Formula & Symmetry & Theory & Volume [Å³ per atom] & expt. \\
\hline
In2Pd4SnSbBi2 & No. 8 & DFT (PBEsol) & 22.1 & - \\
body-centered cubic molybdenum & - & hybrid DFT (HSE06) & 15.4 & volume 15.57 Å³/atom (diffraction) \\
BaCaSb & No. 129 & DFT (r2SCAN) & 37.3 & - \\
KNa2YCl6 & R-3 & PET-MAD-S 1.6+D3(BJ) (machine-learned potential) & 28.7 & - \\
ScCuOS & No. 129 & MACE-MPA-0+D3(BJ) (machine-learned potential) & 12.7 & - \\
Al3InPSb3 & No. 6 & PET-OMat-S (machine-learned potential) & 29.1 & - \\
Th2NBiS & No. 119 & OFR2 & 24.6 & - \\
Ga3PAs2 & Cmc21 & MACE-MPA-0+D3(BJ) (machine-learned potential) & 22.1 & - \\